Calculated properties

Calculations on orthorhombic intermetallic Co₂Pd₆Ni (space group Fmmm, #69) with DFT (PBEsol) yield a DOS near E_F (about ±0.2 eV) of 1.043 states/eV per atom, a spin polarization near E_F of -65.67 % and a maximum site-projected spin moment of 2.024 Bohr magnetons.

Calculations on AuAgCo2In2 (space group P3m1) with r2SCAN meta-GGA yield a DOS near E_F (about ±0.2 eV) of 0.476 states/eV per atom, a spin polarization near E_F of -49.68 % and a maximum site-projected spin moment of 1.856 Bohr magnetons.

With DFT (PBEsol), we obtain for rhombohedral intermetallic PuGa (space group R3̄m, #166) (remark: not the ground state) a DOS near E_F (about ±0.2 eV) of 2.288 states/eV per atom, an average Fermi velocity of 2.092 10⁵ m/s, a spin polarization near E_F of 62.37 %, a maximum site-projected spin moment of 4.136 Bohr magnetons and an energy relative to the I4/mmm phase of 189.1 meV per atom.

With DFT (PBEsol), we obtain for tetragonal intermetallic Zr₇Mo (space group I4/mmm, #139) a DOS near E_F (about ±0.2 eV) of 1.540 states/eV per atom.

Calculations on CuAsSe4 (space group I-4) with MS-B86bl yield a DOS near E_F (about ±0.2 eV) of 0.710 states/eV per atom.

With r2SCAN meta-GGA, we obtain for rhombohedral platinum copper germanide (Pt₃CuGe₆) (space group R3̄m, #166) (using the Pt₃CuSi₆ cell parameters) a DOS near E_F (about ±0.2 eV) of 0.253 states/eV per atom.

Calculations on tetragonal intermetallic UCuBi₂ (space group P4/nmm, #129) with AM05 (remark: not the ground state) yield a DOS near E_F (about ±0.2 eV) of 2.459 states/eV per atom, a spin polarization near E_F of 87.20 % and a maximum site-projected spin moment of 2.279 Bohr magnetons.

With AM05, we obtain for cubic intermetallic MgTaRu₂ (space group Fm3̄m, #225) a DOS near E_F (about ±0.2 eV) of 0.747 states/eV per atom and an average Fermi velocity of 4.122 10⁵ m/s.

With vdW-DF, we obtain for IrCuC4 (space group Cmmm) a DOS near E_F (about ±0.2 eV) of 0.553 states/eV per atom.

Calculations on tetragonal rhodium cobalt antimonide (Rh₂CoSb) (space group I4/mmm, #139) with r2SCAN meta-GGA yield a DOS near E_F (about ±0.2 eV) of 0.308 states/eV per atom, an average Fermi velocity of 6.403 10⁵ m/s, a spin polarization near E_F of 5.18 %, a maximum site-projected spin moment of 1.972 Bohr magnetons and a μ_orb of the most magnetic element of 0.077 Bohr magnetons. Measurements on it find an ordered moment of 1.95 μB (single crystal, for Co, 25 K, XMCD sum rules).

Calculations on rhombohedral cobalt nickel selenide (CoNiSe₃) (space group R3̄, #148) with DFT (PBEsol) yield a DOS near E_F (about ±0.2 eV) of 0.780 states/eV per atom.

With MS-PBEl, we obtain for trigonal Hf₂NbSe₃Te₃ (space group P3m1, #156) ((0001)-plane biaxial strain: +2%) a DOS near E_F (about ±0.2 eV) of 0.445 states/eV per atom.

With DFT-LDA, we obtain for In2BSbAs2 (space group Imm2) a DOS near E_F (about ±0.2 eV) of 0.122 states/eV per atom.

Calculations on hexagonal C40 titanium disilicide (1.5 GPa) with HSE06 hybrid DFT yield a DOS near E_F (about ±0.2 eV) of 0.304 states/eV per atom.

Calculations on Sc4ZrFe5 (space group P4/mmm) with DFT (PBEsol) yield a DOS near E_F (about ±0.2 eV) of 1.270 states/eV per atom, a spin polarization near E_F of -58.32 % and a maximum site-projected spin moment of 1.016 Bohr magnetons.

Calculations on orthorhombic intermetallic Fe₃Au₅ (space group Cmmm, #65) with DFT (PBEsol) yield a DOS near E_F (about ±0.2 eV) of 1.040 states/eV per atom, a spin polarization near E_F of -75.51 % and a maximum site-projected spin moment of 2.936 Bohr magnetons.

With DFT-LDA, we obtain for monoclinic gold silicide (Au₅Si) (space group C2/m, #12) a DOS near E_F (about ±0.2 eV) of 0.290 states/eV per atom.

Calculations on monoclinic silver lead bismuth telluride (AgPbBi₂Te₄) (space group P2/m, #10) (2 GPa) with optB88-vdW yield a DOS near E_F (about ±0.2 eV) of 0.427 states/eV per atom.

Calculations on rhombohedral Bi₂SbS (space group R3̄m, #166) with r2SCAN meta-GGA (remark: doubtful) yield a DOS near E_F (about ±0.2 eV) of 0.579 states/eV per atom and an average Fermi velocity of 8.887 10⁵ m/s.

With rev-vdW-DF2, we obtain for cubic intermetallic NbMo₄Co (space group F4̄3m, #216) (using the NbFe₄Co cell parameters) a DOS near E_F (about ±0.2 eV) of 0.971 states/eV per atom.

With PBEsol+SOC, we obtain for ScMnAu2 (space group P4/mmm) (remark: not the ground state) a DOS near E_F (about ±0.2 eV) of 0.866 states/eV per atom, a maximum site-projected spin moment of 3.717 Bohr magnetons and a largest magnitude of the atomic orbital moment μ_L of 0.011 Bohr magnetons.

With v2-sregTM, we obtain for monoclinic thallium iron selenide (TlFeSe₂) (space group C2/m, #12) ([010] axis strained by -3%, remaining dimensions unchanged) (remark: not the ground state; doubtful) a DOS near E_F (about ±0.2 eV) of 0.720 states/eV per atom.

Calculations on tetragonal Sc₅PSe₄ (space group I4/m, #87) with HSE06 hybrid DFT yield a DOS near E_F (about ±0.2 eV) of 0.303 states/eV per atom.

Calculations on CuFeBi (space group P4/nmm) (+1.6% uniaxial strain along [001], other dimensions held) with r2SCAN meta-GGA yield a DOS near E_F (about ±0.2 eV) of 0.414 states/eV per atom, a spin polarization near E_F of -24.33 %, a maximum site-projected spin moment of 2.975 Bohr magnetons, a μ_orb of the most magnetic element of 0.099 Bohr magnetons, a strain energy per atom of 1.028 meV per atom and an axial stress under uniaxial loading (tensile positive) of 0.951 GPa.